Calculated properties

Al4 Pd1 Zn1 [I422], -1.2% (100) biaxial strain
functional: PBE
cell length c: 4.961 angstrom
theoretical density: 4.823 g cm⁻³
mean nearest-neighbour distance: 2.602 angstrom
distance from palladium to the closest atom in its first coordination shell: 2.480 angstrom
maximum distance from Pd to its first-shell neighbors: 2.671 angstrom
εzz (z normal to the (100) plane): 1.036 %

Hg1 O2 Se1 Zr1 [P4/mmm]
functional: MACE-MPA-0 (machine-learned potential)
enthalpy of formation: -1.75 eV/atom

Cu1 O2 [Fd-3m], +1% (001) biaxial strain
functional: PBE
volume: 11.9 Å³/atom
measured: unstrained Cu1 O2 (Fmmm): volume 18.93 Å³/atom (diffraction)

tetragonal ZrO2, +0.75% (110) biaxial strain
functional: HSE06@PBE
theoretical VBM–CBM gap: 6.05 eV
measured: unstrained ZrO2 (tetragonal, P42/nmc): band gap 5.8 eV

S2 Ti1 [P-3m1], +2.4% strain along [1-100], no Poisson relaxation
functional: LDA
remark: doubtful
electronic DOS in a window of about ±0.2 eV centered on the Fermi energy: 0.196 states/eV per atom

Ga2 Mg1 N2 [R-3m]
functional: PBE
theoretical density: 5.312 g cm⁻³
mean nearest-neighbour distance: 2.082 angstrom
lattice constant a: 3.114 angstrom
cell length c: 21.42 angstrom
mean Ga-site bond distance (CN = 3): 2.037 angstrom

Hg1 La1 [Pm-3m], at the lattice parameters of LaZn
functional: PBEsol
mean nearest-neighbour distance: 3.194 angstrom
mean Hg-site bond distance (CN = 8): 3.194 angstrom

H2 S1 [P42nm]
functional: PBEsol+D3(BJ)
average electron effective mass: 0.59 m_e

Mg2SiO4 [Pbam]
functional: TPSS
theoretical direct band gap: 4.758 eV
measured: Mg2SiO4 (forsterite, Pnma): band gap 8.7 eV (300 K, normal-incidence specular reflectance)

gamma-MoC
functional: SevenNet-0 (machine-learned potential)
volume: 10.5 Å³/atom

Ca4 O1 P1 Sb1 [I4mm], +1.6% (001) biaxial strain
functional: PBE+D3(BJ)
hole effective mass (harmonic mean over directions): 0.323 m_e
strain energy: 4.811 meV/atom
mean biaxial stress (tension positive): 1.989 GPa

Cd1 Te1 [P3m1]
functional: LDA
remark: doubtful: it includes the strain energy of another functional's geometry
E − EWZ: 338.8 meV/atom